Computed values

crystal, space group, theory, remark, ΔE_f [eV per atom], lab value
Ru2TaTi, Cmcm, OFR2, doubtful: it includes the strain energy of another functional's geometry, -0.54, -
B2 ZnSc, -, DFT (r2SCAN), -, -0.42, "formation enthalpy = -83 kJ/mol (298 K, high-temperature direct synthesis calorimetry)"
Ru2ScSrGe2, P4mm, DFT-PBEsol, -, -0.55, -
Hf2SrBa2O7, I4/mmm, rev-vdW-DF2, doubtful: it includes the strain energy of another functional's geometry, -3.50, -
Au2Al2Se3Te, C2, PET-MAD-S 1.6 (machine-learned potential), -, -0.53, -
ordered Ba0.5Ca0.5F2, I41/amd, DFT (r2SCAN), -, -4.16, -
SnLiPd2, Fm-3m, MACE-MPA-0 (machine-learned potential), -, -0.66, -
EuAg4Sb2, R-3m, MACE-MPA-0 (machine-learned potential), -, -0.32, -
Al2CuIr, P-6m2, vdW-DF2, doubtful: it includes the strain energy of another functional's geometry, -0.33, -
ZrIrPdAl, F-43m, DFT-PBEsol, -, -0.85, -
NbWSi, Pmmn, hybrid DFT (HSE06), doubtful: it includes the strain energy of another functional's geometry, -0.43, -
In4P2NSb, P3m1, optB88-vdW, -, 0.05, -